Computed values

Cd3Nb2As4 (P-43m, No. 215) by MACE-MPA-0 (machine-learned potential) (remark: without LO-TO splitting) => maximum zone-center phonon frequency (no LO-TO splitting) 169 cm⁻¹
VTiO4 (P21/c, No. 14) by revTPSS => density of states within about 0.4 eV of the Fermi energy 0.400 states/eV per atom, spin polarization P close to the Fermi level 96.35 %, largest local spin magnetic moment μ_spin 0.951 Bohr magnetons
beta-quartz GeO2 (P6222) by MACE-MPA-0 (machine-learned potential) => cell volume per atom 16.8 Å³/atom; vs measured: GeO2 (P42/mnm): volume 9.20 Å³/atom (diffraction)
In2CuAgSe4 (Aem2, No. 39) by GGA-PBE => density ρ 5.449 g/cc, mean NN distance 2.504 angstrom, lattice parameter along the a axis 8.484 angstrom, unit-cell parameter b 8.496 angstrom, length of lattice vector c 12.12 angstrom
cubic perovskite TaKO3, +2.4% biaxial strain in the (111) plane, other dimensions held by GGA-PBE => strain energy 19.60 meV/atom, avg. in-plane stress (+ = tension) 9.683 GPa
Sn2GeTe3 (P-3m1, No. 164), +3.6% shear strain between [1-100] and [0001] by optB88-vdW => strain energy 5.728 meV/atom, shear stress component 1.586 GPa
PtTiSi (Pnma, No. 62), -2% biaxial strain in the (010) plane by GGA-PBEsol => lattice parameter along the a axis 6.176 angstrom, unit-cell parameter b 3.854 angstrom, length of lattice vector c 7.179 angstrom, density ρ 10.54 g/cc, mean NN distance 2.429 angstrom, distance from silicon to the closest atom in its first coordination shell 2.355 angstrom; vs measured: PtTiSi (Pnma): a = 6.336, b = 3.802, c = 7.337 Å (powder XRD, on the paper's own axes)
SnPbF2I2 (P4mm, No. 99) by GGA-PBE => effective mass of electrons 0.39 m_0
TiHf2N3 (C2/m, No. 12), C2/m order by PET-OMAD-S (machine-learned potential) => formation enthalpy -1.93 eV atom⁻¹
SnO2 (P3121, No. 152) by MACE-MPA-0 (machine-learned potential) => lowest zone-centre optic mode frequency (negative when imaginary) 75.67 cm⁻¹
HgCd2F6 (Immm, No. 71) by DFT-LDA => maximum first-shell bond length around cadmium 2.308 angstrom
CdAg2GeSe4 (P1, No. 1) by PBE+D3(BJ) => cell volume per atom 26.4 Å³/atom
Mg2CaSb2 (P-3m1, No. 164), -1% uniaxial strain along [11-20] by HSE06@PBE => theoretical Eg (direct) 2.055 eV
Co12TaTi3 (R-3m, No. 166), -1.2% biaxial strain in the (0001) plane by DFT-LDA => relative change in the (0001) interplanar spacing 0.635 %
GeVCSn (P3m1) by DFT-LDA => cell volume per atom 16.7 Å³/atom
Al2BiLuO6 (Fm-3m, No. 225) by MACE-MPA-0 (machine-learned potential) => formation enthalpy -2.71 eV atom⁻¹